Compound & Space group & System & Method & Remark & Result & lab value \\
\hline
TaNb2 & Fmmm & -2.4% biaxial strain in the (001) plane & DFT (PBE) & - & longest Nb bond length in the first coordination shell 2.917 Å; out-of-plane strain normal to (001) 3.108 % & - \\
SnSi11 & Cm & - & PET-MAD-S 1.6 (machine-learned potential) & - & volume 21.2 Å^3/atom & - \\
MoZrCN & P4/mmm & with the lattice vectors of HfZrCN & DFT (r2SCAN) & - & compression modulus 202 GPa & - \\
BaAl2TiO6 & P2_1/m & - & MACE-MPA-0 (machine-learned potential) & - & compression modulus 48 GPa & - \\
MgZrO3 & Cm & biaxial ε_∥ = -2.4%, (001) plane & DFT (r2SCAN) & - & harmonic average of the effective mass of holes over crystal directions 1.867 mₑ; energy difference ΔE with respect to the unstrained lattice 13.25 meV/atom; average in-plane normal stress (+ tensile, − compressive) -7.244 GPa & - \\
IrCu2 & P-3m1 & -1.5% biaxial strain in the (0001) plane & CHGNet 0.3.0 (machine-learned potential) & - & volume 13.0 Å^3/atom & - \\
Mg2SnGeO6 & R3 & uniaxial strain ε = +2% along [11-20] & r²SCAN+rVV10 & doubtful & harmonic average of the effective mass of holes over crystal directions 1.897 mₑ & - \\
Zr2S3Se & - & isolated sheet & DFT (PBE) & - & formation enthalpy -1.53 eV per atom & - \\
K2PbSnO3 & C2 & - & SevenNet-l3i5 (machine-learned potential) & - & G_Hill 9.56 GPa; E_Hill 24.49 GPa & - \\
InGaAs2 & P3m1 & - & MACE-MPA-0+D3(BJ) (machine-learned potential) & - & minimum optical phonon frequency ω_min at the Γ point (imaginary modes negative) 46.81 cm-1 & - \\
AlNb & P4/mmm & on the lattice of AlMn & PET-OMat-S (machine-learned potential) & - & G_Hill 109.6 GPa; E_Hill 297.3 GPa; elastic constant C11 508.2 GPa; elastic constant C12 271.0 GPa; elastic constant C13 277.6 GPa; elastic constant C33 434.2 GPa & - \\
KAu2BN2 & I4/mmm & - & DFT (PBEsol) & - & formation enthalpy 0.37 eV per atom & - \\
BaSrTi2O6 & Amm2 & uniaxial strain ε = -3% along [001] & rigid-ion Morse (force field) & - & volume 12.3 Å^3/atom & - \\
rutile-type CaBr2 & - & uniaxial strain ε = +2% along [110] & rSCAN & - & harmonic average of the effective mass of holes over crystal directions 1.642 mₑ & - \\
Hf2Si2SO7 & Cm & strained +1.8% in shear between [100] and [010] & DFT (PBE) & - & energy difference ΔE with respect to the unstrained lattice 0.612 meV/atom; shear stress τ 0.864 GPa & - \\
HoFe3Si7 & R-3c & - & DFT (PBE) & - & formation enthalpy -0.42 eV per atom & - \\
Li2BiAsO6 & P4/m & - & DFT-LDA & - & volume 10.7 Å^3/atom & - \\
ZrMoSe3Te & P3m1 & - & rev-vdW-DF2 & - & volume 23.6 Å^3/atom & - \\
WPbO4 & Pnna & - & MACE-MPA-0 (machine-learned potential) & - & volume 15.0 Å^3/atom & WPbO4 (I41/a): volume 14.91 Å³/atom (1 K, diffraction) \\
TiWCN & R3m & - & SevenNet-l3i5 (machine-learned potential) & - & minimum optical phonon frequency ω_min at the Γ point (imaginary modes negative) 106.0 cm-1 & - \\
Zn4S3Se & Pm & - & DFT-LDA & - & volume 19.3 Å^3/atom & - \\
hcp Cu & P6_3/mmc & - & PW91 & - & density of states within about 0.2 eV of the Fermi energy 0.301 states/eV per atom; Fermi velocity averaged over the Fermi surface 10.63 10⁵ m/s & - \\
Pb3Zr2TiO9 & Amm2 & - & r²SCAN+rVV10 & doubtful: it includes the strain energy of another functional's geometry & formation enthalpy -2.70 eV per atom & - \\
NdMn5Cu2O12 & Immm & - & DFT (r2SCAN) & 4f levels left out & computed gap between occupied and unoccupied bands at the sampled k-points (may overestimate the band gap, reported as 0 below 0.1 eV) 0.00 eV & - \\